Simulation summary

Task: estimate the BEEF-vdW result for trigonal InGa7Te2Se6 (P3m1) (2 GPa).
Answer: volume 26.8 Å³ per atom

Q: What does HSE give for orthorhombic Be2Zn2STe3 (Pmm2) (0.5 GPa)?
A: The volume is 23.0 Å³ per atom.

Q: What does MEAM (force field) give for tetragonal MnFe6Co (P4/mmm) (-1.5% strain applied along the [001] axis)?
A: The volume is 11.7 Å³ per atom.

Task: estimate the optB88-vdW result for orthorhombic RbSbH6 (Pmmm) (2.5 GPa).
Answer: volume 14.4 Å³ per atom

Task: estimate the r2SCAN+D3(BJ)-ATM result for C3H9ISn (P21/m).
Answer: volume 13.7 Å³ per atom

Task: estimate the r²SCAN result for W4RuRhAl6 (P-3m1).
Answer: volume 14.3 Å³ per atom

Q: What does GGA-PBEsol give for trigonal In4Ga2P5As (P3m1) (+4.5% strain applied along the [1-100] axis)?
A: The volume is 24.6 Å³ per atom.

Task: estimate the GGA-PBEsol result for orthorhombic NbSi3C4 (Amm2) (6 GPa).
Answer: volume 11.0 Å³ per atom

Task: estimate the MACE-MPA-0 (machine-learned potential) result for hexagonal Co4PdRu3 (P-6m2) (remark: not the ground state).
Answer: volume 12.6 Å³ per atom

Task: estimate the PBEsol+D3(BJ) result for Ca4CdPb2 (R-3m).
Answer: volume 29.3 Å³ per atom

Q: What does EAM (force field) give for cubic Pt7Ni (Fm-3m) (-3% strain applied along the [111] axis)?
A: The volume is 14.4 Å³ per atom.

Q: What does r²SCAN give for orthorhombic MnFe3Co3Pt (Pmm2) ((010) in-plane biaxial strain of +2.4%)?
A: The volume is 12.7 Å³ per atom.

Task: estimate the BKS (force field) result for orthorhombic tridymite (silica) (C2221).
Answer: volume 14.8 Å³ per atom
When it is measured, the volume is 15.08 Å³/atom (diffraction).

Task: estimate the r²SCAN result for Li9NTe3 (Pm-3m).
Answer: volume 17.2 Å³ per atom

Task: estimate the rev-vdW-DF2 result for trigonal ZrSeTe (P3m1).
Answer: volume 27.4 Å³ per atom

Q: What does SevenNet-l3i5 (machine-learned potential) give for orthorhombic In3P2As (Immm)?
A: The volume is 22.2 Å³ per atom.

Q: What does GGA-PBEsol give for Sr3RuO6 (R-3)?
A: The volume is 15.5 Å³ per atom.

Q: What does GGA-PBEsol give for orthorhombic Au3AgIn3Sn2 (C2221)?
A: The volume is 23.0 Å³ per atom.

Task: estimate the MACE-MPA-0 (machine-learned potential) result for cubic antiperovskite Ca3GeO (Pm-3m).
Answer: volume 21.9 Å³ per atom
In the lab, Ca3GeO (Pm-3m) shows a volume of 21.14 Å³/atom (diffraction).

Task: estimate the r2SCAN-L result for cubic chromium trihydride (Pm-3m).
Answer: volume 5.2 Å³ per atom

Q: What does GGA-PBEsol give for K6ZnCdH10 (I-42m) (-1% biaxial strain in the (001) plane)?
A: The volume is 17.3 Å³ per atom.

Q: What does GGA-PBEsol give for fcc gold ((111) in-plane biaxial strain of +0.75%)?
A: The volume is 17.3 Å³ per atom.
Experiment gives unstrained Au (Fm-3m) a volume of 16.88 Å³/atom (293 K, diffraction).

Q: What does HSE give for Hf2Ni2SiGe3 (Amm2)?
A: The volume is 15.3 Å³ per atom.

Task: estimate the r²SCAN result for hexagonal PtPd15 (P-6m2).
Answer: volume 15.0 Å³ per atom